According to CHGNet 0.3.0 (machine-learned potential), Co4InTl intermetallic (P-6m2, no. 187) (4 GPa) has a volume of 14 Å³/atom. According to MACE-MPA-0 (machine-learned potential), ZrMo3N4 (P2/m) has a volume of 11 Å³/atom. At the MACE-MPA-0 (machine-learned potential) level, the scandium indium gallium oxide ScInGa2O6 (R3, no. 146) (biaxial ε∥ = +0.8%, (0001) plane) shows a volume of 11 Å³/atom. At the DFT-PBEsol level, BAl3As4 (Amm2, no. 38) (biaxial ε∥ = +3%, (100) plane) shows a volume of 21 Å³/atom. According to DFT-PBEsol, the titanium palladium silicide TiPdSi2 (P4/mmm, no. 123) has a volume of 14 Å³/atom. At the GFN1-xTB (tight binding) level, the tantalum tungsten molybdenum selenide TaWMo2Se8 (Cm, no. 8) (+2.25% uniaxial strain parallel to [001]) shows a volume of 19 Å³/atom. At the DFT-PBE level, the platinum cadmium tin antimonide Pt3Cd3SnSb (Pm, no. 6) (biaxial ε∥ = +2%, (100) plane) shows a volume of 22 Å³/atom. According to PET-MAD-S 1.6 (machine-learned potential), alpha-Si3N4 (P31c, no. 159) (6 GPa) has a volume of 10 Å³/atom. When Si3N4 (P31c) at ambient pressure is measured, the volume is 10.49 Å³/atom (diffraction).